DFT results

When Th3Sb2Te (P4/mmm, No. 123) is calculated with DFT (r2SCAN), the volume is 28.9 Å³/atom.

We ran DFT (r2SCAN) on Na2Pd4CdIn (P4/mmm, No. 123) and found that its volume is 17.0 Å³/atom.

When BaSrCd2S4 (Pmc2_1, No. 26) is calculated with DFT (r2SCAN), the volume is 25.8 Å³/atom.

When ThSbAs (P4/nmm, No. 129) is calculated with DFT (r2SCAN), the volume is 26.8 Å³/atom.

We ran DFT (r2SCAN) on Cs8Ta7SbF48 (R-3, No. 148) and found that its volume is 18.1 Å³/atom.

We ran r2SCAN+rVV10 on Au3TeI (P21/m) and found that its volume is 30.2 Å³/atom.

We ran hybrid DFT (HSE06) on Sr2AlSbO6 (I4/m, No. 87) and found that its volume is 11.7 Å³/atom.

We ran rev-vdW-DF2 on PbGeBr2Cl2 (P1, No. 1) and found that its volume is 31.0 Å³/atom.

When Ga3IrTeS2 (Cm) is calculated with r2SCAN+rVV10, the volume is 19.9 Å³/atom.

We ran DFT (r2SCAN) on Mg2VN3 (Pna21) and found that its volume is 12.1 Å³/atom.

We ran DFT (r2SCAN) on Ti2C (R-3m) and found that its volume is 13.2 Å³/atom.

When B2 ScAl (Pm-3m) is calculated with DFT (r2SCAN), the volume is 19.2 Å³/atom.

In experiments on ErGa3 (Pm-3m), the volume is 18.67 Å³/atom (diffraction). When ErGa3 (Pm-3m, No. 221) is calculated with DFT (r2SCAN), the volume is 18.6 Å³/atom.

When Lu3In (P6_3/mmc, No. 194) is calculated with DFT (r2SCAN), the volume is 26.4 Å³/atom.

We ran DFT (PBEsol) on Ra2CuAsF2 (R3m, No. 160) and found that its volume is 23.4 Å³/atom.

We ran DFT (r2SCAN) on CsNa2PS4 (I-42m, No. 121) and found that its volume is 27.3 Å³/atom.